Simulation summary

| Compound | Symmetry | Theory | Remark | Result | expt. |
|---|---|---|---|---|---|
| AgCo₂InTe₆ | P2₁/c, #14 | r2SCAN+rVV10 | - | calculated energy band gap 0.00 eV | - |
| CuSbSe₂ | P3m1, #156 | r2SCAN+rVV10 | - | heat of formation -0.20 eV/atom | CuSbSe2 (Pnma): formation enthalpy -98.4 kJ/mol (at 298 K, by electromotive force measurements) |
| LaN₃Yb₂ | R-3m, #166 | r²SCAN | - | mass density 9.79 g/cm³; decomposition energy (negative if stable) 46 meV/atom; cohesive energy 5.23 eV/atom; density of states at the Fermi level 0.27 per eV per atom | - |
| Sc2GaO4 | P21/c | r²SCAN | - | heat of formation -3.20 eV/atom | - |
| F₆In₂Ti | C2/m, #12 | r2SCAN+U | - | calculated lowest direct bandgap 2.40 eV | - |
| CuFeHf₂O₆ | P2₁/c, #14 | r2SCAN+U | - | volume 12.2 Å^3/atom | - |
| Co₄PdS₅ | P4₂/mmc, #131 | r²SCAN | - | total magnetic moment per atom 0.00 Bohr magnetons per atom | - |
| NbPd₂Se₅Y | Pmm2, #25 | r2SCAN+rVV10 | the magnetic order is undecided | total magnetic moment per atom 0.00 Bohr magnetons per atom | - |
| LaMgO₄Y | Pnma, #62 | r2SCAN+rVV10 | - | heat of formation -3.52 eV/atom | - |
| Al₃O₈V₂ | P2₁, #4 | HSE | the magnetic order is undecided | total magnetic moment per atom 0.23 Bohr magnetons per atom | - |
| CO₄Tl₄ | Pc, #7 | r²SCAN | - | mass density 7.83 g/cm³; decomposition energy (negative if stable) 8 meV/atom; cohesive energy 4.07 eV/atom | - |
| Ca4N2ClF | R-3m | TASK | - | calculated E_g,dir^TASK − E_g,fund^TASK 0.00 eV | - |
| BBa₂Be₂C₆KO₁₈ | C2, #5 | HSE | - | total magnetic moment per atom 0.00 Bohr magnetons per atom | - |
| IrOsTi₃ | C2/m, #12 | r²SCAN | - | volume 14.9 Å^3/atom | - |
| Cu2Hg2O5 | P1 | r2SCAN+rVV10 | - | volume 12.1 Å^3/atom | - |
| Co₂Pt | P-3m1, #164 | r²SCAN | - | shear modulus 107 GPa; Young's modulus 279 GPa | - |
| jagüéite (Cu₂Pd₃Se₄) | - | r²SCAN | - | volume 17.8 Å^3/atom | - |
| Rb2K2TiSiF12 | P-3m1 | G₀W₀@r2SCAN | - | minimum direct band gap E_g (G0W0 on r2SCAN) 9.72 eV; difference between the direct and fundamental band gaps (G0W0 from r2SCAN) 0.00 eV | - |
| Co₉Ta₂Ti | P4/mmm, #123 | r²SCAN | - | heat of formation -0.10 eV/atom | - |
| Ge₂P₄Si | Pbam, #55 | r2SCAN+rVV10 | - | calculated energy band gap 0.93 eV | - |
| Co3AuO6 | P-1 | r2SCAN+U | - | heat of formation -0.81 eV/atom | - |
| La₂Mo₂O₉ | P1, #1 | r²SCAN | - | volume 14.3 Å^3/atom | - |
| GeNiO₅Pt | Pc, #7 | r2SCAN+U | - | volume 12.0 Å^3/atom | - |
| CoZn | C222₁, #20 | r²SCAN | - | volume 12.2 Å^3/atom | - |
| CrSbSe₃ | Pnma, #62 | r2SCAN+rVV10 | - | incompressibility 41 GPa | - |
| SbSnTe | R-3m, #166 | r2SCAN+rVV10 | - | heat of formation -0.17 eV/atom | - |
| BaCu3Ga5 | Imm2 | r²SCAN | - | volume 18.0 Å^3/atom | - |
| YVI5 | C2/m | r2SCAN+U+rVV10 | - | mass density 4.84 g/cm³; decomposition energy (negative if stable) 8 meV/atom | - |
| (1 0 0) S₃Sc₂ surface | Fddd, #70 | r2SCAN+rVV10 | - | γ_surf 0.69 J m⁻² | - |
| MgO₃Zn₂ | Immm, #71 | r²SCAN | - | heat of formation -2.02 eV/atom | - |
| Cs2GeSi | P23 | r²SCAN | - | heat of formation -0.24 eV/atom | - |
| GeK₁₀MgS₂₀Sc₈ | P2, #3 | HSE | - | heat of formation -1.75 eV/atom | - |